Computed values

## rubidium cadmium aluminum telluride (RbCdAlTe₃) (C2/c), temperature: 300
Boltzmann equation in PET-MAD, on a structure that the potential relaxed and DFT didn't results
off-diagonal fraction κOD/κL at room temperature (phonon Boltzmann transport, MLFF): 47.55 %
four-phonon scattering rate normalized to the total rate for heat-carrying phonons at room temperature (BTE with MLP force constants): 17.9 %
phonon mean free path at 50% cumulative lattice thermal conductivity at room temperature (BTE, machine-learning potential): 2.1 nm
300 K lattice thermal conductivity (LTC) along a from the Peierls–Boltzmann equation using a machine-learned potential: 0.37 W/m·K
κph,b (300 K, MLIP + BTE): 0.36 W/m·K
lattice thermal conductivity along the c axis at room temperature (BTE, MLIP): 0.17 W/m·K

## LiAl2AsSe2 (I-4m2), temperature: 300
Boltzmann equation in PET-MAD, on a structure that the potential relaxed and DFT didn't results
off-diagonal fraction κOD/κL at room temperature (phonon Boltzmann transport, MLFF): 0.32 %
four-phonon scattering rate normalized to the total rate for heat-carrying phonons at room temperature (BTE with MLP force constants): 15.8 %
phonon mean free path at 50% cumulative lattice thermal conductivity at room temperature (BTE, machine-learning potential): 101.2 nm
300 K lattice thermal conductivity (LTC) along a from the Peierls–Boltzmann equation using a machine-learned potential: 30.55 W/m·K
κph,b (300 K, MLIP + BTE): 30.55 W/m·K
lattice thermal conductivity along the c axis at room temperature (BTE, MLIP): 8.55 W/m·K

## CaTi₃W₂Fe₃Co₂As₆ (P3m1), temperature: 300
Boltzmann equation in PET-MAD, on a structure that the potential relaxed and DFT didn't results
off-diagonal fraction κOD/κL at room temperature (phonon Boltzmann transport, MLFF): 2.53 %
four-phonon scattering rate normalized to the total rate for heat-carrying phonons at room temperature (BTE with MLP force constants): 2.9 %
phonon mean free path at 50% cumulative lattice thermal conductivity at room temperature (BTE, machine-learning potential): 31.0 nm
300 K lattice thermal conductivity (LTC) along a from the Peierls–Boltzmann equation using a machine-learned potential: 10.39 W/m·K
κph,b (300 K, MLIP + BTE): 10.39 W/m·K
lattice thermal conductivity along the c axis at room temperature (BTE, MLIP): 3.42 W/m·K

## NaTiWFe₂AsTe₂ (P3m1), temperature: 300
Boltzmann equation in PET-MAD, on a structure that the potential relaxed and DFT didn't results
off-diagonal fraction κOD/κL at room temperature (phonon Boltzmann transport, MLFF): 2.27 %
four-phonon scattering rate normalized to the total rate for heat-carrying phonons at room temperature (BTE with MLP force constants): 5.8 %
phonon mean free path at 50% cumulative lattice thermal conductivity at room temperature (BTE, machine-learning potential): 23.3 nm
300 K lattice thermal conductivity (LTC) along a from the Peierls–Boltzmann equation using a machine-learned potential: 6.11 W/m·K
κph,b (300 K, MLIP + BTE): 6.11 W/m·K
lattice thermal conductivity along the c axis at room temperature (BTE, MLIP): 0.90 W/m·K

## ordered GaSb₀.₈P₀.₂ (P2₁), temperature: 300
Boltzmann equation in PET-MAD, on a structure that the potential relaxed and DFT didn't results
off-diagonal fraction κOD/κL at room temperature (phonon Boltzmann transport, MLFF): 1.53 %
four-phonon scattering rate normalized to the total rate for heat-carrying phonons at room temperature (BTE with MLP force constants): 8.6 %
phonon mean free path at 50% cumulative lattice thermal conductivity at room temperature (BTE, machine-learning potential): 385.5 nm
300 K lattice thermal conductivity (LTC) along a from the Peierls–Boltzmann equation using a machine-learned potential: 14.16 W/m·K
κph,b (300 K, MLIP + BTE): 13.29 W/m·K
lattice thermal conductivity along the c axis at room temperature (BTE, MLIP): 14.09 W/m·K

## YAl(BO3)2 (R-3), temperature: 300, grain: 20
Boltzmann equation in PET-MAD, on a structure that the potential relaxed and DFT didn't results
off-diagonal fraction κOD/κL at room temperature (phonon Boltzmann transport, MLFF): 5.02 %
four-phonon scattering rate normalized to the total rate for heat-carrying phonons at room temperature (BTE with MLP force constants): 3.5 %
phonon mean free path at 50% cumulative lattice thermal conductivity at room temperature (BTE, machine-learning potential): 35.2 nm
300 K lattice thermal conductivity (LTC) along a from the Peierls–Boltzmann equation using a machine-learned potential: 9.22 W/m·K
κph,b (300 K, MLIP + BTE): 9.22 W/m·K
lattice thermal conductivity along the c axis at room temperature (BTE, MLIP): 8.75 W/m·K

## ZnGeN2 (Pmc21), temperature: 300, grain: 20
Boltzmann equation in PET-MAD, on a structure that the potential relaxed and DFT didn't results
off-diagonal fraction κOD/κL at room temperature (phonon Boltzmann transport, MLFF): 0.16 %
four-phonon scattering rate normalized to the total rate for heat-carrying phonons at room temperature (BTE with MLP force constants): 3.9 %
phonon mean free path at 50% cumulative lattice thermal conductivity at room temperature (BTE, machine-learning potential): 442.1 nm
300 K lattice thermal conductivity (LTC) along a from the Peierls–Boltzmann equation using a machine-learned potential: 83.11 W/m·K
κph,b (300 K, MLIP + BTE): 67.00 W/m·K
lattice thermal conductivity along the c axis at room temperature (BTE, MLIP): 76.02 W/m·K

## DyAlO3 (Pnma), temperature: 300
Boltzmann equation in PET-OMat, on a structure that the potential relaxed and DFT didn't results
off-diagonal fraction κOD/κL at room temperature (phonon Boltzmann transport, MLFF): 7.00 %
four-phonon scattering rate normalized to the total rate for heat-carrying phonons at room temperature (BTE with MLP force constants): 5.0 %
phonon mean free path at 50% cumulative lattice thermal conductivity at room temperature (BTE, machine-learning potential): 61.8 nm
300 K lattice thermal conductivity (LTC) along a from the Peierls–Boltzmann equation using a machine-learned potential: 7.64 W/m·K
κph,b (300 K, MLIP + BTE): 9.71 W/m·K
lattice thermal conductivity along the c axis at room temperature (BTE, MLIP): 9.91 W/m·K

## copper niobium selenide (CuNbSe₃) (Pnma), temperature: 300
Boltzmann equation in PET-MAD, on a structure that the potential relaxed and DFT didn't results
off-diagonal fraction κOD/κL at room temperature (phonon Boltzmann transport, MLFF): 4.00 %
four-phonon scattering rate normalized to the total rate for heat-carrying phonons at room temperature (BTE with MLP force constants): 11.0 %
phonon mean free path at 50% cumulative lattice thermal conductivity at room temperature (BTE, machine-learning potential): 16.7 nm
300 K lattice thermal conductivity (LTC) along a from the Peierls–Boltzmann equation using a machine-learned potential: 1.25 W/m·K
κph,b (300 K, MLIP + BTE): 5.29 W/m·K
lattice thermal conductivity along the c axis at room temperature (BTE, MLIP): 0.63 W/m·K

## CdSbP (P41212), temperature: 300
Boltzmann equation in PET-MAD, on a structure that the potential relaxed and DFT didn't results
off-diagonal fraction κOD/κL at room temperature (phonon Boltzmann transport, MLFF): 3.15 %
four-phonon scattering rate normalized to the total rate for heat-carrying phonons at room temperature (BTE with MLP force constants): 9.2 %
phonon mean free path at 50% cumulative lattice thermal conductivity at room temperature (BTE, machine-learning potential): 132.4 nm
300 K lattice thermal conductivity (LTC) along a from the Peierls–Boltzmann equation using a machine-learned potential: 3.06 W/m·K
κph,b (300 K, MLIP + BTE): 3.06 W/m·K
lattice thermal conductivity along the c axis at room temperature (BTE, MLIP): 2.72 W/m·K

## GdYO₂H₂ (P4̄m2), temperature: 300
Boltzmann equation in PET-OMat, on a structure that the potential relaxed and DFT didn't results
off-diagonal fraction κOD/κL at room temperature (phonon Boltzmann transport, MLFF): 0.67 %
four-phonon scattering rate normalized to the total rate for heat-carrying phonons at room temperature (BTE with MLP force constants): 4.7 %
phonon mean free path at 50% cumulative lattice thermal conductivity at room temperature (BTE, machine-learning potential): 149.1 nm
300 K lattice thermal conductivity (LTC) along a from the Peierls–Boltzmann equation using a machine-learned potential: 18.72 W/m·K
κph,b (300 K, MLIP + BTE): 18.72 W/m·K
lattice thermal conductivity along the c axis at room temperature (BTE, MLIP): 15.99 W/m·K

## RbAgIn2Se4 (C2/c), temperature: 300
Boltzmann equation in PET-MAD, on a structure that the potential relaxed and DFT didn't results
off-diagonal fraction κOD/κL at room temperature (phonon Boltzmann transport, MLFF): 32.72 %
four-phonon scattering rate normalized to the total rate for heat-carrying phonons at room temperature (BTE with MLP force constants): 14.7 %
phonon mean free path at 50% cumulative lattice thermal conductivity at room temperature (BTE, machine-learning potential): 28.1 nm
300 K lattice thermal conductivity (LTC) along a from the Peierls–Boltzmann equation using a machine-learned potential: 0.62 W/m·K
κph,b (300 K, MLIP + BTE): 0.53 W/m·K
lattice thermal conductivity along the c axis at room temperature (BTE, MLIP): 0.36 W/m·K

## Li-Ti-Pd-In compound LiTiPdIn (F4̄3m), temperature: 300
Boltzmann equation in PET-MAD, on a structure that the potential relaxed and DFT didn't results
off-diagonal fraction κOD/κL at room temperature (phonon Boltzmann transport, MLFF): 4.36 %
four-phonon scattering rate normalized to the total rate for heat-carrying phonons at room temperature (BTE with MLP force constants): 10.2 %
phonon mean free path at 50% cumulative lattice thermal conductivity at room temperature (BTE, machine-learning potential): 29.4 nm
300 K lattice thermal conductivity (LTC) along a from the Peierls–Boltzmann equation using a machine-learned potential: 4.94 W/m·K
κph,b (300 K, MLIP + BTE): 4.94 W/m·K
lattice thermal conductivity along the c axis at room temperature (BTE, MLIP): 4.94 W/m·K

## hafnium tin oxide (HfSn₂O₆) (Pnnm), temperature: 300, grain: 20
Boltzmann equation in PET-MAD, on a structure that the potential relaxed and DFT didn't results
off-diagonal fraction κOD/κL at room temperature (phonon Boltzmann transport, MLFF): 1.79 %
four-phonon scattering rate normalized to the total rate for heat-carrying phonons at room temperature (BTE with MLP force constants): 4.1 %
phonon mean free path at 50% cumulative lattice thermal conductivity at room temperature (BTE, machine-learning potential): 78.8 nm
300 K lattice thermal conductivity (LTC) along a from the Peierls–Boltzmann equation using a machine-learned potential: 17.80 W/m·K
κph,b (300 K, MLIP + BTE): 22.80 W/m·K
lattice thermal conductivity along the c axis at room temperature (BTE, MLIP): 35.61 W/m·K

## alpha-AlF₃ (R3̄c), temperature: 300, grain: 20
Boltzmann equation in PET-MAD, on a structure that the potential relaxed and DFT didn't results
off-diagonal fraction κOD/κL at room temperature (phonon Boltzmann transport, MLFF): 2.92 %
four-phonon scattering rate normalized to the total rate for heat-carrying phonons at room temperature (BTE with MLP force constants): 7.4 %
phonon mean free path at 50% cumulative lattice thermal conductivity at room temperature (BTE, machine-learning potential): 12.0 nm
300 K lattice thermal conductivity (LTC) along a from the Peierls–Boltzmann equation using a machine-learned potential: 17.26 W/m·K
κph,b (300 K, MLIP + BTE): 17.26 W/m·K
lattice thermal conductivity along the c axis at room temperature (BTE, MLIP): 24.13 W/m·K
lab value: AlF3 (phase not stated): thermal conductivity = 0.31 W/(m K) (cross-plane, 0.194-0.544 um film on sapphire)

## Ga3AlN4 (Pmn21), temperature: 300
Boltzmann equation in PET-MAD, on a structure that the potential relaxed and DFT didn't results
off-diagonal fraction κOD/κL at room temperature (phonon Boltzmann transport, MLFF): 0.15 %
four-phonon scattering rate normalized to the total rate for heat-carrying phonons at room temperature (BTE with MLP force constants): 2.9 %
phonon mean free path at 50% cumulative lattice thermal conductivity at room temperature (BTE, machine-learning potential): 550.7 nm
300 K lattice thermal conductivity (LTC) along a from the Peierls–Boltzmann equation using a machine-learned potential: 120.69 W/m·K
κph,b (300 K, MLIP + BTE): 122.39 W/m·K
lattice thermal conductivity along the c axis at room temperature (BTE, MLIP): 122.54 W/m·K

## Y₃Mg₄In₇Sn₄N₁₈ (P3), temperature: 300, grain: 50
Boltzmann equation in PET-MAD, on a structure that the potential relaxed and DFT didn't results
off-diagonal fraction κOD/κL at room temperature (phonon Boltzmann transport, MLFF): 1.00 %
four-phonon scattering rate normalized to the total rate for heat-carrying phonons at room temperature (BTE with MLP force constants): 3.0 %
phonon mean free path at 50% cumulative lattice thermal conductivity at room temperature (BTE, machine-learning potential): 180.7 nm
300 K lattice thermal conductivity (LTC) along a from the Peierls–Boltzmann equation using a machine-learned potential: 16.88 W/m·K
κph,b (300 K, MLIP + BTE): 16.88 W/m·K
lattice thermal conductivity along the c axis at room temperature (BTE, MLIP): 17.09 W/m·K

## calcium tin oxide (Ca₂Sn₃O₈) (R3̄m), temperature: 300
Boltzmann equation in PET-MAD, on a structure that the potential relaxed and DFT didn't results
off-diagonal fraction κOD/κL at room temperature (phonon Boltzmann transport, MLFF): 2.27 %
four-phonon scattering rate normalized to the total rate for heat-carrying phonons at room temperature (BTE with MLP force constants): 2.4 %
phonon mean free path at 50% cumulative lattice thermal conductivity at room temperature (BTE, machine-learning potential): 67.2 nm
300 K lattice thermal conductivity (LTC) along a from the Peierls–Boltzmann equation using a machine-learned potential: 17.63 W/m·K
κph,b (300 K, MLIP + BTE): 17.63 W/m·K
lattice thermal conductivity along the c axis at room temperature (BTE, MLIP): 9.99 W/m·K

## ZnAs (Pbca), temperature: 300
Boltzmann equation in PET-MAD, on a structure that the potential relaxed and DFT didn't results
off-diagonal fraction κOD/κL at room temperature (phonon Boltzmann transport, MLFF): 6.03 %
four-phonon scattering rate normalized to the total rate for heat-carrying phonons at room temperature (BTE with MLP force constants): 7.6 %
phonon mean free path at 50% cumulative lattice thermal conductivity at room temperature (BTE, machine-learning potential): 62.9 nm
300 K lattice thermal conductivity (LTC) along a from the Peierls–Boltzmann equation using a machine-learned potential: 2.82 W/m·K
κph,b (300 K, MLIP + BTE): 3.68 W/m·K
lattice thermal conductivity along the c axis at room temperature (BTE, MLIP): 3.52 W/m·K
lab value: thermal conductivity = 2 W/(m K) (295 K, total conductivity measured at 2-400 K)

## zinc oxide (ZnO) (F4̄3m), temperature: 300
Boltzmann equation in PET-MAD, on a structure that the potential relaxed and DFT didn't results
off-diagonal fraction κOD/κL at room temperature (phonon Boltzmann transport, MLFF): 1.48 %
four-phonon scattering rate normalized to the total rate for heat-carrying phonons at room temperature (BTE with MLP force constants): 15.2 %
phonon mean free path at 50% cumulative lattice thermal conductivity at room temperature (BTE, machine-learning potential): 144.3 nm
300 K lattice thermal conductivity (LTC) along a from the Peierls–Boltzmann equation using a machine-learned potential: 64.95 W/m·K
κph,b (300 K, MLIP + BTE): 64.95 W/m·K
lattice thermal conductivity along the c axis at room temperature (BTE, MLIP): 64.95 W/m·K
lab value: ZnO (P63mc): thermal conductivity = 54 W/(m K) (single crystal, along c, 300 K); ZnO (wurtzite, P63mc): thermal conductivity = 60 W/(m K) (in the basal plane)

## CdGe₁₄Se₂ (P3̄m1), temperature: 300
Boltzmann equation in PET-MAD, on a structure that the potential relaxed and DFT didn't results
off-diagonal fraction κOD/κL at room temperature (phonon Boltzmann transport, MLFF): 3.22 %
four-phonon scattering rate normalized to the total rate for heat-carrying phonons at room temperature (BTE with MLP force constants): 13.1 %
phonon mean free path at 50% cumulative lattice thermal conductivity at room temperature (BTE, machine-learning potential): 42.7 nm
300 K lattice thermal conductivity (LTC) along a from the Peierls–Boltzmann equation using a machine-learned potential: 10.76 W/m·K
κph,b (300 K, MLIP + BTE): 10.76 W/m·K
lattice thermal conductivity along the c axis at room temperature (BTE, MLIP): 5.21 W/m·K

## beryllium gallium oxide (BeGa₂O₄) (I4̄2d), temperature: 300
Boltzmann equation in PET-MAD, on a structure that the potential relaxed and DFT didn't results
off-diagonal fraction κOD/κL at room temperature (phonon Boltzmann transport, MLFF): 1.43 %
four-phonon scattering rate normalized to the total rate for heat-carrying phonons at room temperature (BTE with MLP force constants): 3.4 %
phonon mean free path at 50% cumulative lattice thermal conductivity at room temperature (BTE, machine-learning potential): 84.1 nm
300 K lattice thermal conductivity (LTC) along a from the Peierls–Boltzmann equation using a machine-learned potential: 23.34 W/m·K
κph,b (300 K, MLIP + BTE): 23.34 W/m·K
lattice thermal conductivity along the c axis at room temperature (BTE, MLIP): 26.80 W/m·K

## gallium selenide (GaSe) (R3̄), temperature: 300
Boltzmann equation in PET-MAD, on a structure that the potential relaxed and DFT didn't results
off-diagonal fraction κOD/κL at room temperature (phonon Boltzmann transport, MLFF): 2.11 %
four-phonon scattering rate normalized to the total rate for heat-carrying phonons at room temperature (BTE with MLP force constants): 9.0 %
phonon mean free path at 50% cumulative lattice thermal conductivity at room temperature (BTE, machine-learning potential): 120.1 nm
300 K lattice thermal conductivity (LTC) along a from the Peierls–Boltzmann equation using a machine-learned potential: 5.45 W/m·K
κph,b (300 K, MLIP + BTE): 5.45 W/m·K
lattice thermal conductivity along the c axis at room temperature (BTE, MLIP): 12.48 W/m·K
lab value: GaSe (P-6m2): thermal conductivity = 2 W/(m K) (single crystal, along c, 300 K, read from curves of Guseinov & Rasulov 1966); GaSe (phase not stated): thermal conductivity = 9 W/(m K) (in the basal plane)

## Li3BaCrRe3B8P16 (R3m), temperature: 300
Boltzmann equation in PET-MAD, on a structure that the potential relaxed and DFT didn't results
off-diagonal fraction κOD/κL at room temperature (phonon Boltzmann transport, MLFF): 28.25 %
four-phonon scattering rate normalized to the total rate for heat-carrying phonons at room temperature (BTE with MLP force constants): 7.1 %
phonon mean free path at 50% cumulative lattice thermal conductivity at room temperature (BTE, machine-learning potential): 5.0 nm
300 K lattice thermal conductivity (LTC) along a from the Peierls–Boltzmann equation using a machine-learned potential: 1.92 W/m·K
κph,b (300 K, MLIP + BTE): 1.92 W/m·K
lattice thermal conductivity along the c axis at room temperature (BTE, MLIP): 0.45 W/m·K

## lithium niobium oxide (LiNbO₂) (P6₃/mmc), temperature: 300, grain: 20
Boltzmann equation in PET-MAD, on a structure that the potential relaxed and DFT didn't results
off-diagonal fraction κOD/κL at room temperature (phonon Boltzmann transport, MLFF): 1.30 %
four-phonon scattering rate normalized to the total rate for heat-carrying phonons at room temperature (BTE with MLP force constants): 12.5 %
phonon mean free path at 50% cumulative lattice thermal conductivity at room temperature (BTE, machine-learning potential): 16.6 nm
300 K lattice thermal conductivity (LTC) along a from the Peierls–Boltzmann equation using a machine-learned potential: 18.01 W/m·K
κph,b (300 K, MLIP + BTE): 18.01 W/m·K
lattice thermal conductivity along the c axis at room temperature (BTE, MLIP): 4.94 W/m·K

## zinc beryllium selenide (ZnBe₄Se₅) (I4̄m2), temperature: 300, grain: 20
Boltzmann equation in PET-MAD, on a structure that the potential relaxed and DFT didn't results
off-diagonal fraction κOD/κL at room temperature (phonon Boltzmann transport, MLFF): 0.32 %
four-phonon scattering rate normalized to the total rate for heat-carrying phonons at room temperature (BTE with MLP force constants): 6.1 %
phonon mean free path at 50% cumulative lattice thermal conductivity at room temperature (BTE, machine-learning potential): 98.9 nm
300 K lattice thermal conductivity (LTC) along a from the Peierls–Boltzmann equation using a machine-learned potential: 36.19 W/m·K
κph,b (300 K, MLIP + BTE): 36.19 W/m·K
lattice thermal conductivity along the c axis at room temperature (BTE, MLIP): 17.65 W/m·K

## TiNiGe half-Heusler, temperature: 300
Boltzmann equation in PET-MAD, on a structure that the potential relaxed and DFT didn't results
off-diagonal fraction κOD/κL at room temperature (phonon Boltzmann transport, MLFF): 0.26 %
four-phonon scattering rate normalized to the total rate for heat-carrying phonons at room temperature (BTE with MLP force constants): 3.7 %
phonon mean free path at 50% cumulative lattice thermal conductivity at room temperature (BTE, machine-learning potential): 41.7 nm
300 K lattice thermal conductivity (LTC) along a from the Peierls–Boltzmann equation using a machine-learned potential: 24.83 W/m·K
κph,b (300 K, MLIP + BTE): 24.83 W/m·K
lattice thermal conductivity along the c axis at room temperature (BTE, MLIP): 24.83 W/m·K

## SiAs (P63/mmc), temperature: 300
Boltzmann equation in PET-MAD, on a structure that the potential relaxed and DFT didn't results
off-diagonal fraction κOD/κL at room temperature (phonon Boltzmann transport, MLFF): 0.02 %
four-phonon scattering rate normalized to the total rate for heat-carrying phonons at room temperature (BTE with MLP force constants): 13.2 %
phonon mean free path at 50% cumulative lattice thermal conductivity at room temperature (BTE, machine-learning potential): 339.1 nm
300 K lattice thermal conductivity (LTC) along a from the Peierls–Boltzmann equation using a machine-learned potential: 135.72 W/m·K
κph,b (300 K, MLIP + BTE): 135.72 W/m·K
lattice thermal conductivity along the c axis at room temperature (BTE, MLIP): 7.85 W/m·K

## magnesium nickel oxide (MgNiO₂) (P4/mmm), temperature: 300
Boltzmann equation in PET-OMat, on a structure that the potential relaxed and DFT didn't results
off-diagonal fraction κOD/κL at room temperature (phonon Boltzmann transport, MLFF): 2.42 %
four-phonon scattering rate normalized to the total rate for heat-carrying phonons at room temperature (BTE with MLP force constants): 5.7 %
phonon mean free path at 50% cumulative lattice thermal conductivity at room temperature (BTE, machine-learning potential): 130.9 nm
300 K lattice thermal conductivity (LTC) along a from the Peierls–Boltzmann equation using a machine-learned potential: 23.87 W/m·K
κph,b (300 K, MLIP + BTE): 23.87 W/m·K
lattice thermal conductivity along the c axis at room temperature (BTE, MLIP): 22.22 W/m·K

## magnesium cobalt oxide (MgCo₂O₄) (Fd3̄m), temperature: 300
Boltzmann equation in PET-MAD, on a structure that the potential relaxed and DFT didn't results
off-diagonal fraction κOD/κL at room temperature (phonon Boltzmann transport, MLFF): 1.49 %
four-phonon scattering rate normalized to the total rate for heat-carrying phonons at room temperature (BTE with MLP force constants): 1.8 %
phonon mean free path at 50% cumulative lattice thermal conductivity at room temperature (BTE, machine-learning potential): 203.5 nm
300 K lattice thermal conductivity (LTC) along a from the Peierls–Boltzmann equation using a machine-learned potential: 73.82 W/m·K
κph,b (300 K, MLIP + BTE): 73.82 W/m·K
lattice thermal conductivity along the c axis at room temperature (BTE, MLIP): 73.82 W/m·K

## lithium zinc aluminum fluoride (LiZnAlF₆) (P312), temperature: 300
Boltzmann equation in PET-MAD, on a structure that the potential relaxed and DFT didn't results
off-diagonal fraction κOD/κL at room temperature (phonon Boltzmann transport, MLFF): 8.00 %
four-phonon scattering rate normalized to the total rate for heat-carrying phonons at room temperature (BTE with MLP force constants): 6.0 %
phonon mean free path at 50% cumulative lattice thermal conductivity at room temperature (BTE, machine-learning potential): 16.7 nm
300 K lattice thermal conductivity (LTC) along a from the Peierls–Boltzmann equation using a machine-learned potential: 5.45 W/m·K
κph,b (300 K, MLIP + BTE): 5.45 W/m·K
lattice thermal conductivity along the c axis at room temperature (BTE, MLIP): 6.07 W/m·K

## copper gallium telluride (CuGaTe₂) (I4̄2d), temperature: 300
Boltzmann equation in PET-MAD, on a structure that the potential relaxed and DFT didn't results
off-diagonal fraction κOD/κL at room temperature (phonon Boltzmann transport, MLFF): 1.12 %
four-phonon scattering rate normalized to the total rate for heat-carrying phonons at room temperature (BTE with MLP force constants): 15.3 %
phonon mean free path at 50% cumulative lattice thermal conductivity at room temperature (BTE, machine-learning potential): 190.8 nm
300 K lattice thermal conductivity (LTC) along a from the Peierls–Boltzmann equation using a machine-learned potential: 12.25 W/m·K
κph,b (300 K, MLIP + BTE): 12.25 W/m·K
lattice thermal conductivity along the c axis at room temperature (BTE, MLIP): 12.14 W/m·K
lab value: thermal conductivity = 8 W/(m K) (polycrystal, 295 K, laser flash with Dulong-Petit heat capacity), thermal conductivity = 7.4 W/(m K) (300 K)